Simulation summary

* SiOSe in P21/c: r²SCAN with the gap of HSE06, with independent particles 193 nm k value of the film 0.37, 193 nm refractive index (RI) of the film 2.65
* tetragonal MoO(SO$_{4}$) in P4/n: r²SCAN+D4 largest local moment 1.22 Bohr magnetons, magnetization 0.00 T, lowest energy among non-FM spin configurations, referenced to FM -13 meV per magnetic atom
* cubic MgHf$_{3}$N$_{4}$ in Pm-3m: r2SCAN root mean square Fermi velocity 11.73 10⁵ m/s
* 8H-SiC in P63mc, (10-10) surface: r2SCAN surface energy γ 3.02 J/m2; vs experiment: SiC (hexagonal, P63mc): mean surface energy 3 J/m²
* CsZn₂Bi₂ in I4/mmm, tetragonal, spin-orbit: if heavy: the Boltzmann equation for a metal (on r²SCAN's electron-phonon coupling, with PBEsol's spin-orbit correction) resistivity due to phonon scattering at room temperature, calculated with the r2SCAN functional and any correction for spin-orbit interaction 39.78 μΩ-cm, electron-phonon resistivity at room temperature along the direction of highest conductivity 26.73 μΩ-cm, ratio of the resistivity along the least conductive direction to that along the most conductive 63.55, electronic mean free path ℓ at room temperature from r²SCAN, with any spin–orbit coupling correction included 7.8 nm, electron transport relaxation time τ$_{tr}$ at room temperature (Drude model, r2SCAN, incl. any SOC correction) 11.2 fs, line resistivity at 8 nm linewidth and 300 K (square cross-section, r2SCAN with any spin-orbit coupling correction) 37.3 μΩ-cm
* Pb2Hf7O16 in R-3: r2SCAN V/N 12.7 Å^3/atom
* tetragonal ThAl$_{4}$C$_{4}$ in I4/m: HSE06 theoretical lowest direct bandgap 0.83 eV
* tetragonal Nb$_{4}$MoGe$_{2}$P in I4/mcm: r2SCAN V/N 15.8 Å^3/atom
* tetragonal BiThNSe$_{2}$ in P4/nmm, (0 0 1) face: r2SCAN VBM depth below vacuum 5.20 eV
* CuGe2P3 in Imm2: r2SCAN enthalpy of formation -0.14 eV/atom
* cubic tin monoxide in P2$_{1}$3: r²SCAN+rVV10 V/N 17.7 Å^3/atom; vs experiment: SnO (P4/nmm): volume 18.13 Å³/atom (296 K, diffraction)
* tetragonal K$_{2}$BiNi$_{2}$V$_{3}$O$_{12}$ in I4$_{1}$/acd: r²SCAN+U enthalpy of formation -2.06 eV/atom
* tetragonal NiCu$_{3}$Be$_{4}$ in I4/mmm: r2SCAN ρ 6.34 g cm⁻³, signed distance to the hull of all other phases (positive above) 12 meV atom⁻¹, cohesive energy 4.13 eV/atom, electronic density of states at the Fermi level N(E$_{F}$) 0.30 per eV per atom
* SrBeI4 in I41/amd, (321) surface: r²SCAN+rVV10 surface energy γ 0.24 J/m2
* hexagonal Ag$_{2}$V$_{2}$Te$_{3}$ in P6$_{3}$/mmc, temperature: 300: HSE06 (remark: without scattering by spins) BTE-calculated κ$_{latt}$ in the direction of easiest heat flow at room temperature (DFT-HSE06) 1.10 W m⁻¹ K⁻¹, average isotopically pure lattice thermal conductivity at room temperature (BTE, HSE06) 0.93 W m⁻¹ K⁻¹, 300 K lattice thermal conductivity (LTC) along a from the Peierls–Boltzmann equation using HSE06 0.84 W m⁻¹ K⁻¹, κ$_{lat}$ along the b axis at room temperature from the phonon Boltzmann equation in HSE06 0.84 W m⁻¹ K⁻¹, HSE06 lattice thermal conductivity κ$_{lat}$ in the c direction at room temperature from the phonon Boltzmann equation 1.10 W m⁻¹ K⁻¹
* CuBe2BS4 in I-4: HSE06 theoretical lowest direct bandgap 3.05 eV
* orthorhombic RaZnCl$_{2}$F$_{2}$ in Cmc2$_{1}$, (1 0 0) face: r2SCAN surface energy γ 0.25 J/m2
* rhombohedral Pt$_{2}$SnSiSe$_{2}$ in R3, temperature: 900, bands: hse06, doping: 19: Boltzmann transport with scattering in proportion to the density of states (r²SCAN's bands fitted to HSE06's, with spin-orbit coupling) Seebeck coefficient at 900 K and an electron concentration of 10¹⁹ cm⁻³ (scattering rate proportional to the DOS) -508 μV/K, p-type Seebeck coefficient S (10¹⁹ cm⁻³, 900 K, DOS-proportional scattering) 405 μV/K
* Sn4P3 in R-3m: PBEsol net magnetization 0.00 μ_B/atom
* monoclinic PbSc$_{3}$Te$_{6}$ in C2/m: PBEsol ρ 5.77 g cm⁻³, signed distance to the hull of all other phases (positive above) 52 meV atom⁻¹, electronic density of states at the Fermi level N(E$_{F}$) 0.22 per eV per atom
* rhombohedral bismuth ferrite in R3c: r²SCANh net magnetization 0.00 μ_B/atom; vs experiment: BiFeO3 (perovskite): saturation moment per atom 0.01 μB (in a saturating field, 5 K, weak ferromagnetism of canted antiferromagnet, epitaxial film, SQUID magnetometry)
* triclinic Li$_{5}$Nb$_{5}$WO$_{18}$ in P1: r²SCANh V/N 11.6 Å^3/atom
* Rb5AlO4 in P21/c: HSE06 theoretical lowest direct bandgap 3.07 eV
* rhombohedral Eu$_{2}$Cu$_{3}$Ag$_{6}$In$_{8}$ in R-3m: r2SCAN (remark: the magnetic order is undecided) net magnetization 0.00 μ_B/atom
* rhombohedral KBaTiNbO$_{6}$ in R3m: r2SCAN net magnetization 0.00 μ_B/atom
* trigonal Mg$_{10}$N in P-3m1: r2SCAN room-temperature resistivity 9.1 μΩ-cm
* rhombohedral SnSeS in R3m, (11-20) face: r²SCAN+rVV10 surface energy γ 0.58 J/m2
* tetragonal Li$_{2}$BaSiTe$_{4}$ in I-42m, temperature: 300, bands: hse06, doping: 19: Boltzmann transport at a constant relaxation time (r²SCAN's bands fitted to HSE06's, with spin-orbit coupling) S (n$_{e}$ = 10¹⁹ cm⁻³, T = 300 K, constant τ) -169 μV/K, electron conductivity effective mass at room temperature and a carrier concentration of 10¹⁹ cm⁻³ 0.35 m₀, complexity factor at room temperature under 10¹⁹ cm⁻³ electron doping 1.0, maximum n-type power factor at room temperature (τ = 10 fs) 2.4 μW/(cm K²), (S²σ)_max for electron doping along the highest-PF axis (CRTA, τ = 10 fs, T = 300 K) 2.8 μW/(cm K²), ratio of the maximum n-type power factor along the best axis to the worst-axis power factor at the same carrier concentration and 300 K 1.2
* orthorhombic Y$_{2}$TiO$_{5}$ in Pnma, temperature: 300: Boltzmann equation in PET-MAD, on a structure that the potential relaxed and DFT didn't wave-like tunneling fraction of κ$_{L}$ at room temperature from the Boltzmann transport equation with a machine learning potential 7.90 %, 4-phonon scattering normalised by total scattering for heat-transporting modes at room temperature (phonon Boltzmann equation, MLFF) 3.2 %, κ-weighted median phonon MFP (MLIP, BTE, 300 K) 57.9 nm, a-axis lattice thermal conductivity at room temperature (BTE, machine-learned potential) 5.03 W m⁻¹ K⁻¹, κ$_{L}$ along b at room temperature (BTE, MLIP) 10.91 W m⁻¹ K⁻¹, MLIP-based BTE lattice thermal conductivity along c at room temperature 6.31 W m⁻¹ K⁻¹
* hexagonal Mg$_{2}$TaAlB$_{8}$ in P6/mmm, spin-orbit: if heavy: Ziman's formula (on r²SCAN's electron-phonon coupling, with PBEsol's spin-orbit correction) r2SCAN phonon-limited temperature coefficient of resistivity α at room temperature with any correction for spin-orbit coupling 0.525 % per K
* Cs4CdTe3 in P42/mnm: r²SCAN+rVV10 net magnetization 0.00 μ_B/atom
* monoclinic NaSr$_{2}$Zr$_{2}$TaN$_{6}$ in C2/m, temperature: 300, bands: hse06, carriers: electrons, doping: 19: strained cells' stresses (r²SCAN) longitudinal elastic stiffness given to AMSET 314 GPa